Simulation summary

According to PBEsol, hexagonal MgCo6P4 [P-6m2, #187] has a density of states within about 0.4 eV of the Fermi level of 0.608 states/eV per atom.
At the HSE06 level, the (11-20) surface of PbSiC2 [P3m1] (3.4 Å film) shows a theoretical band gap of 1.24 eV.
According to PBEsol, Ta substituting for Nb in C15 NbCr2 [Fd-3m] (25% Ta) has a lattice constant a of 6.862 Å, a mean distance from the doped site to its 16 nearest neighbours of 2.874 Å and a change in volume per atom of -0.116 %.
Experiment gives Au2Al (γ) a formation enthalpy of -0.3617 eV/atom. According to r2SCAN, MoSi2-type Au2Al (remark: doubtful: it includes the strain energy of another functional's geometry) has a formation energy of -0.30 eV per atom.
According to RPBE, a Sb atom occupying a Si lattice site in β-Si3N4 [P63/m, #176] (1 in 12) (remark: doubtful) has a net spin moment of the cell of 0.500 μB and a largest spin moment on one atom of 0.073 μB.
At the SevenNet-0 (machine-learned potential) level, 1T-PdTe2 (10-10) (7.0 Å film) shows a surface energy of 0.13 J/m².
At the PBEsol level, a thin (001)-oriented layer of HfO2 (about 8 Å thick, with Ge for the outermost Hf) shows a mean distance to the nearest neighbour of 1.889 Å, a height between the outermost atoms of 6.213 Å and a distance from a replaced site to the nearest atom of the rest of the film of 1.766 Å.
According to rVV10, a C atom occupying a N lattice site (next to 6 W) in hexagonal TaW2N3 [P-6m2, #187] (1 in 12) (remark: doubtful: it includes the strain energy of another functional's geometry) has a substitution energy of -0.63 eV.
According to PBEsol, a neutral Al-on-Sc antisite in ScAlO3 [R3c] (40-atom cell) has a mean outward shift of the defect site's first shell of neighbours of -0.117 Å and a largest shift of a host atom of 0.181 Å.
At the PBE level, the (001) surface of SrHfO3 [Pnma] (11.5 Å film) shows an ionization potential of 5.73 eV.
At the HSE06 level, a neutral P vacancy in wurtzite AlP [P63mc] (36-atom cell) shows a largest spin moment on one atom of 0.131 μB.
According to PBEsol, a neutral C interstitial in trigonal Ti3Co3Ge2Si [P3, #143] (27-atom cell) has a density of states within about 0.4 eV of the Fermi level of 0.710 states/eV per atom.
At the HSE06@PBE level, hexagonal ordered In0.5Ga0.5S [P-6m2, #187] shows a theoretical widest gap near the Fermi level of 1.820 eV and a theoretical gap between filled and empty levels of 1.820 eV.
According to PBEsol, CsCl-type NiAl (110) (12.1 Å film) has a density of states within about 0.2 eV of the Fermi level of 0.446 states/eV per atom.
According to PBE, orthorhombic TaW (100) [Cmmm, #65] (8.1 Å film) has a density of states within about 0.2 eV of the Fermi level of 1.038 states/eV per atom.
According to PBEsol, rhombohedral Ti2CO (11-20) [R-3m, #166] (7.5 Å film) has a theoretical band gap of 0.00 eV.
At the PBEsol level, GaVC2 [P63mc] shows a mean electron effective mass of 0.64 electron masses.
At the r2SCAN level, the (010) surface of ZrTa2C3 [Immm] (4.6 Å film) shows a density of states within about 0.2 eV of the Fermi level of 0.349 states/eV per atom.
According to LDA, tetragonal Th2Al (101) [I4/mcm, #140] (13.5 Å film) has a work function of 3.45 eV.
At the PBE level, a neutral Ga-on-Al antisite in InGa2AlAs4 [Pm] (32-atom cell, from the pure elements) (remark: doubtful) shows a formation energy of 0.28 eV.
According to r2SCAN, Si3GeO8 [C2/m] (remark: doubtful: it includes the strain energy of another functional's geometry) has a formation energy of -2.63 eV per atom.
According to vdW-DF-C09, monoclinic InScO3 (100) [C2/m, #12] (5.8 Å film) has an ionization potential of 5.99 eV.
According to WC, the (110) surface of diamond cubic Si [Fd-3m] (7.7 Å film, hydrogen-capped) has an ionization potential of 4.74 eV.
At the PBE level, the (100) surface of TiNb [Cmmm] (4.9 Å film) shows a surface energy of 1.87 J/m².
At the PBEsol level, a thin (111)-oriented layer of CaF2 (about 9 Å thick) shows an electron affinity of 1.30 eV.
In experiments on undoped C (diamond, Fd-3m), the band gap is 5.47 eV. According to LDA, P at a substitutional site in bct C [I4/mmm, #139] (1 in 32) has a theoretical widest gap near the Fermi level of 1.829 eV and a theoretical gap between filled and empty levels of 0.000 eV.
In experiments on NiS2 (Pa-3), the density is 4.435 g/cm³ (300 K). According to PBE, NiS2 [Pnma] has a lattice constant a of 9.306 Å, a lattice constant b of 3.618 Å, a lattice constant c of 5.539 Å, a density of 4.374 g/cm³, a mean distance to the nearest neighbour of 2.165 Å and a shortest distance between two atoms of 2.104 Å.
According to PBEsol, rhombohedral CuAl3 (11-20) [R-3m, #166] (7.1 Å film) (remark: doubtful: it includes the strain energy of another functional's geometry) has a surface energy of 1.27 J/m².
At the PBE level, the (110) surface of fluorite-type Al2Cu [Fm-3m] (12.3 Å film) shows a mean distance to the nearest neighbour of 2.505 Å, a distance between the film's outermost nuclei of 10.28 Å and a shortest distance between two atoms of 2.502 Å.
According to rSCAN, zinc-blende GeC [F-43m, #216] has an energy of mixing from C and Ge in the Fd-3m structure of 319.5 meV/atom.
At the r2SCAN level, tetragonal YCuAsP (100) [P4/nmm, #129] (3.8 Å film) shows a work function of 4.35 eV.
Measurements on CdS (phase not stated) find an ionisation energy of 6.7 eV (single crystal, (110) face, 1x1 surface). At the LDA level, zinc-blende CdS (110) [F-43m, #216] (10.4 Å film) shows an ionization potential of 6.14 eV.